Simulation summary

BEEF-vdW predicts that orthorhombic Na₂MgCl₄ (Cmmm) has a ΔH_f of -2.0 eV per atom.
r2SCAN+D3(BJ) gives InSb3Se2Te4 (R3m) a ΔH_f of -0.3 eV per atom.
r2SCAN meta-GGA gives orthorhombic WMoRuPt (Pmmm) a ΔH_f of -0.2 eV per atom.
AM05 gives monoclinic TiTaCu₂ (P2/m) (remark: doubtful: it includes the strain energy of another functional's geometry) a ΔH_f of 0.2 eV per atom.
r2SCAN meta-GGA predicts that hexagonal ScHf₂B₆ (P6/mmm) has a ΔH_f of -1.0 eV per atom.
DFT (PBEsol) gives VGa (Cmmm) (remark: doubtful: it relaxed to a cell whose proportions differ from the given one's by over 8%) a ΔH_f of -0.2 eV per atom.
DFT (PBEsol) gives rhombohedral SrSb₂SnO₆ (R3) a ΔH_f of -1.7 eV per atom.
AM05 gives hexagonal ZrPtAl (P6₃/mmc) (remark: doubtful: it includes the strain energy of another functional's geometry) a ΔH_f of -1.0 eV per atom.
HSE06 hybrid DFT predicts that hexagonal ScTeH (P6̄m2) has a ΔH_f of -1.1 eV per atom.
rev-vdW-DF2 gives hexagonal Ti₂Hf₃CN₄ (P6̄m2) a ΔH_f of -1.3 eV per atom.
In experiments on In2O3 (Ia-3), the formation enthalpy is -930.9 kJ/mol (298 K). MS-PBEl gives hexagonal In₂O₃ (P6₃/mmc) a ΔH_f of -1.4 eV per atom.
vdW-DF3-opt1 gives tetragonal ordered Ti₀.₅Zr₀.₅SnSb (P4mm) (remark: doubtful: it includes the strain energy of another functional's geometry) a ΔH_f of -0.4 eV per atom.
PET-OMat-S (machine-learned potential) predicts that trigonal CoNi₂InSb (P3m1) has a ΔH_f of 0.0 eV per atom.
AM05 predicts that Mo2WB6 (R-3m) has a ΔH_f of -0.3 eV per atom.
PET-OMAD-S (machine-learned potential) predicts that Cd3MgS2Te2 (R3m) has a ΔH_f of -0.6 eV per atom.
HSE06 hybrid DFT predicts that NiAg7 (Fm-3m) has a ΔH_f of 0.1 eV per atom.
HSE06 hybrid DFT predicts that trigonal W₃RuN₄ (P3̄m1) has a ΔH_f of 0.0 eV per atom.
HSE06 hybrid DFT gives trigonal Mg₂ZnBi₂ (P3m1) (remark: doubtful: it includes the strain energy of another functional's geometry) a ΔH_f of -0.2 eV per atom.
Experiment gives VPt2 (Immm) a formation enthalpy of -111.6 kJ/mol (direct synthesis calorimetry at 1473 K). DFT-LDA gives orthorhombic VPt₂ (Cmcm) (remark: doubtful: it includes the strain energy of another functional's geometry) a ΔH_f of -0.5 eV per atom.
When PtAl (P213) is measured, the formation enthalpy is -47.95 kcal/mol (298 K). r2SCAN+rVV10 gives PtAl (C2/m) a ΔH_f of -1.0 eV per atom.
HSE06+D3(BJ) predicts that Si3GeS6Se2 (P1) has a ΔH_f of -0.7 eV per atom.
WC predicts that tetragonal K₄InI₅ (I4/m) (remark: doubtful: it includes the strain energy of another functional's geometry) has a ΔH_f of -1.4 eV per atom.
DFT-LDA gives InMnVBr6 (P312) a ΔH_f of -1.2 eV per atom.
OFR2 predicts that cubic Y₃ZrO (Pm3̄m) has a ΔH_f of -1.1 eV per atom.